DFT results

We ran r2SCAN+rVV10 on Au3AlCl6 (gold aluminum chloride) (C2/m) and found that its crystallographic density Dx is 6.22 g/cm³, its E_hull (compound itself excluded from the hull) is 58 meV atom⁻¹ and its E_coh per atom is 3.18 eV per atom.
When BeCN2 (P4_2/mmc) is calculated with HSE06, the computed band gap is 3.89 eV.
We ran r²SCAN on CrNi2B4 (chromium nickel boride) (Immm) and found that its maximum local magnetic moment is 1.76 μ_B, its μ_0M_s is 0.00 T, its Fermi-level spin polarization magnitude is 0.0 % and its energetic preference for ferromagnetism over the lowest-lying alternative ordering is -34 meV per magnetic atom.
We ran r²SCAN on LaRu2B2 (lanthanum ruthenium boride) (Fddd) and found that its crystallographic density Dx is 7.97 g/cm³, its E_coh per atom is 6.37 eV per atom and its density of states at the Fermi energy is 0.38 per eV per atom.
When URuB4 (uranium ruthenium boride) (Cmmm) is calculated with PBEsol, the PBEsol bandgap without the f bands for the valence state in the Hubbard-I approximation is 0.0 eV.
When K2C2O5 (P1) is calculated with r²SCAN, the formation energy per atom is -1.74 eV per atom.
When Ta3CN (Pnma) (no spin) is calculated with r2SCAN+rVV10, the crystallographic density Dx is 15.54 g/cm³, the E_coh per atom is 8.27 eV per atom and the density of states at the Fermi energy is 0.355 per eV per atom.
We ran r2SCAN+rVV10 on U2O3Cl4 (C2/m) and found that its bulk modulus B is 38 GPa.
We ran r²SCAN on Zn3W5N8 (R3m) and found that its formation energy per atom is -0.24 eV per atom.
When CaTa2O6 (calcium tantalum oxide) (C2/c) is calculated with r²SCAN, the net magnetization is 0.00 Bohr magnetons per atom.
We ran PBE on infinite-layer SrFeO2 and found that its mean atomic volume is 13.4 Å^3/atom. In experiments on it, the volume is 13.84 Å³/atom (diffraction).
When Li2CdSi (lithium cadmium silicide) (Pmma) is calculated with r²SCAN, the mean atomic volume is 16.0 Å^3/atom.
When BaCu2S2 (Fmmm) is calculated with r²SCAN, the formation energy per atom is -1.06 eV per atom.
When Cu2MgZrSe4 (copper magnesium zirconium selenide) (I-42m) is calculated with PBE, the crystallographic density Dx is 4.72 g/cm³ and the E_coh per atom is 3.92 eV per atom.
We ran r²SCAN on CuTiF6 (copper titanium fluoride) (P-1) and found that its maximum local magnetic moment is 0.80 μ_B, its μ_0M_s is 0.00 T and its energetic preference for ferromagnetism over the lowest-lying alternative ordering is -2 meV per magnetic atom.
We ran r²SCAN on RaAs2O6 (Fd-3m) and found that its formation energy per atom is -1.82 eV per atom.
We ran PBE on CaW2B2 (I4/mmm) and found that its net magnetization is 0.00 Bohr magnetons per atom.
When KBaGaTe5 (I4/mcm) is calculated with Slack's formula on r2SCAN+rVV10's elastic constants, the Slack-model lattice thermal conductivity κL at 300 K is 1.3 W/m·K.
We ran HSE06 on wurtzite AlP (P63mc) and found that its computed band gap is 2.67 eV. When AlP (phase not stated) is measured, the band gap is 2.45 eV (approximate).
When Rb2Ca9Se9 (rubidium calcium selenide) (P4/nmm) is calculated with r²SCAN, the formation energy per atom is -2.05 eV per atom.
We ran HSE06 on PbSnS2 (lead tin sulfide) (P2_1/m) and found that its computed lowest direct bandgap is 1.56 eV.
We ran r2SCAN+D4 on tetradymite (Bi2Te2S) (R-3m) and found that its mean atomic volume is 32.2 Å^3/atom. When Bi2Te2S (R-3m) is measured, the volume is 32.29 Å³/atom (diffraction).
When WMn3B4 (tungsten manganese boride) (Cm) is calculated with PBE, the maximum local magnetic moment is 1.61 μ_B, the μ_0M_s is 0.00 T, the Fermi-level spin polarization magnitude is 0.0 % and the energetic preference for ferromagnetism over the lowest-lying alternative ordering is -10 meV per magnetic atom.
When Ba2Sb2Se5 (P-3m1) is calculated with r2SCAN+rVV10, the first-step mass loss due to Se release is 25.9 %.